r²SCAN+U run on PbFeVO5 (C2/c) finished: volume = 13.4 Å³ per atom
PBE run on Ni4Zn3Al (Im-3m) finished: volume = 12.1 Å³ per atom
HSEsol run on RbTlIn2Te4 (I422) finished: volume = 33.5 Å³ per atom
PBE run on Ta4AlGe (P4/mcc) finished: volume = 17.1 Å³ per atom
r2SCAN run on CaSiF6 (calcium hexafluorosilicate) (Fm-3m) finished: volume = 15.2 Å³ per atom
PBE run on Sr2Zn2Sb3As (I4mm) finished: volume = 27.0 Å³ per atom
r2SCAN run on trigonal magnesium antimonide finished: volume = 26.2 Å³ per atom; vs experiment: volume = 26.18 Å³/atom (diffraction)
PBE run on Ba2NiIrO6 (Fm-3m) finished: volume = 13.2 Å³ per atom